compound	symmetry	case	method	remark	result	measured
pyrite-type MgSe<sub>2</sub>	-	-	G0W0 from r2SCAN (with r2SCAN's spin-orbit coupling added)	-	calculated least direct gap by G0W0 with spin-orbit coupling 3.39 eV; calculated excess of the least direct gap over the band gap by G0W0 with spin-orbit coupling 0.16 eV	-
Cs<sub>2</sub>MnTe<sub>2</sub>	Ibam	-	r²SCAN	-	formation energy -1.1 eV/atom	-
Dy<sub>2</sub>CO	C2/c	-	r²SCAN	-	bulk modulus 144 GPa	-
MnGa2Se4	I-42m	-	r²SCAN	-	bulk modulus 41 GPa	MnGa2Se4 (low-pressure tetragonal phase, I-4): bulk modulus 44 GPa (high-pressure X-ray diffraction)
Ge3AsP2	C2/m	-	r2SCAN+rVV10	-	volume 22 Å³/atom	-
SrZrN<sub>2</sub>	R-3m	temperature: 300	Boltzmann equation in PET-MAD, on a structure that the potential relaxed and DFT didn't	-	mean lattice thermal conductivity at 300 K by the Boltzmann equation in a learned potential 6.56 W/(m K); lattice thermal conductivity in its best direction at 300 K by the Boltzmann equation in a learned potential 6.81 W/(m K); lattice thermal conductivity in its worst direction at 300 K by the Boltzmann equation in a learned potential 6.07 W/(m K); ratio of the best direction's lattice thermal conductivity to the worst's at 300 K by the Boltzmann equation in a learned potential 1.12; mean lattice thermal conductivity with one isotope of each element at 300 K by the Boltzmann equation in a learned potential 6.62 W/(m K); mean width of the phonons, as a share of their frequency, at 300 K by the Boltzmann equation in a learned potential 4.49 %	-
Fe13Pt3	Amm2	(100) surface	r²SCAN	-	surface energy 2.4 J/m2	-
Ge<sub>5</sub>Te<sub>6</sub>	R-3m	-	HSEsol	-	volume 26 Å³/atom	-
CuNiF<sub>6</sub>	R-3	-	r²SCAN	without scattering by electrons or spins	lattice thermal conductivity along a at 300 K by the Boltzmann equation in r2SCAN 4.85 W/(m K); lattice thermal conductivity along b at 300 K by the Boltzmann equation in r2SCAN 4.68 W/(m K); lattice thermal conductivity along c at 300 K by the Boltzmann equation in r2SCAN 6.16 W/(m K); mean lattice thermal conductivity with one isotope of each element at 300 K by the Boltzmann equation in r2SCAN 5.48 W/(m K); lattice thermal conductivity in its best direction at 300 K by the Boltzmann equation in r2SCAN 6.88 W/(m K)	-
Ga2SiTe	P-4m2	-	r²SCAN	-	electronic permittivity by r2SCAN 12.40	-
Pt<sub>5</sub>TlP	P4/mmm	-	r²SCAN	-	formation energy -0.3 eV/atom	-
BaTe<sub>3</sub>O<sub>7</sub>	P2<sub>1</sub>/c	-	HSE06 with spin-orbit coupling where it matters, averaged at 300 K, over all directions	-	mean hole mass in HSE06 14.59 mₑ	-
Ga<sub>2</sub>SnTe	I-42d	-	r2SCAN+rVV10	-	lattice thermal conductivity in its best direction at 300 K by the Boltzmann equation in r2SCAN 9.72 W/(m K)	-
V<sub>3</sub>Mn<sub>4</sub>Al	Pmmm	-	r2SCAN+rVV10	-	volume that the moments add 15.03 %; magnetic deformation 2.84 %	-
RbReO4	I41/a	-	HSE	-	calculated least direct gap 6.00 eV; calculated band gap with spin-orbit coupling 5.97 eV; density 4.73 g/cm³; energy above competing phases -204 meV/atom	density 4.99 g/cm³ (H0_4)
Bi4Te5S	R-3m	-	r2SCAN+rVV10	-	shear modulus 19 GPa; Young's modulus 46 GPa	-
Al<sub>5</sub>Sb<sub>3</sub>Te<sub>3</sub>	Pmm2	-	HSE	-	calculated least direct gap 1.57 eV	-
HfTaPd<sub>6</sub>	P4/mmm	gap: HSE06, wavelength: 365, period: 100, width: 30, height: 150	Meep, on PBEsol	-	wire-grid extinction ratio at 365 nm 43.7 dB; wire-grid transmittance at 365 nm 63 %	-
Pd<sub>5</sub>Al<sub>6</sub> (001) surface	Immm	-	r²SCAN	-	work function 4.7 eV	-
Rb<sub>3</sub>RhF<sub>6</sub>	Fm-3m	-	the Bethe-Salpeter equation for an X-ray absorption spectrum (on r2SCAN's bands)	-	cross-section at the first peak of the F K edge by the Bethe-Salpeter equation 1.44 Mb	-
In3AlO6	R-3	-	HSE	-	calculated band gap 3.4 eV	-
Ca<sub>2</sub>Au<sub>7</sub>Al<sub>3</sub>	P2/m	-	phonons alone in r2SCAN, at 300 K	-	mean free path of electrons at 300 K in r2SCAN 4.8 nm	-
AsSeS	C2/m	-	HSE	-	calculated band gap 0.7 eV	-
BaZnPF (100) surface	P4/nmm	-	r²SCAN	-	surface energy 0.7 J/m2	-
LaTiTaO6	Pna21	(110) surface	r²SCAN	-	surface energy 1.2 J/m2	-
ScZr	P-6m2	-	r²SCAN	-	largest atomic moment 0.14 μB; magnetisation 0.07 T; size of the spin polarisation at Fermi level 3 %; lead of parallel spins over the best other order 4 meV per magnetic atom	-
Na3BiMg2O6	C2/m	-	r2SCAN+rVV10	-	density-of-states mass of the electrons 0.48 mₑ; density-of-states mass of the holes 8.00 mₑ; electrons' least distance to the next band, among the states near their edge 4.41 eV; electron mass in the lightest direction 0.45 mₑ; electron mass in the heaviest direction 0.60 mₑ; distance from the electrons' edge to the other spin's 0.00 eV	-
Y<sub>3</sub>HfN<sub>4</sub>	Pm-3m	-	r2SCAN, from the Fermi surface	-	mean plasma frequency 4.69 eV	-
Cr<sub>4</sub>ZnGaC<sub>2</sub>	P-6m2	NM calculation	r²SCAN	-	formation energy 0.0 eV/atom	-
Y<sub>2</sub>Hf<sub>2</sub>O<sub>7</sub> pyrochlore	-	-	r²SCAN	-	formation energy -3.8 eV/atom	-
CeOs4B4	P42/n	temperature: 300, mass of: B, mass: 190.0	Boltzmann equation in r2SCAN, with B's mass set to 190	without scattering by electrons or spins	lattice thermal conductivity along b at 300 K by the Boltzmann equation in r2SCAN, with one element's mass changed 4.87 W/(m K); lattice thermal conductivity along c at 300 K by the Boltzmann equation in r2SCAN, with one element's mass changed 7.19 W/(m K)	-
Ag<sub>2</sub>InGaS<sub>4</sub>	I-4	-	Boltzmann equation in the hybrid HSE06	-	share of the lattice thermal conductivity that is tunnelling between modes at 300 K by the Boltzmann equation in HSE06 7.00 %; ratio of the best direction's lattice thermal conductivity to the worst's at 300 K by the Boltzmann equation in HSE06 1.10; lattice thermal conductivity in its worst direction at 300 K by the Boltzmann equation in HSE06 1.31 W/(m K); mean width of the phonons, as a share of their frequency, in HSE06 at 300 K 3.3 %; mean lattice thermal conductivity in HSE06 at 300 K 1.4 W/(m K)	-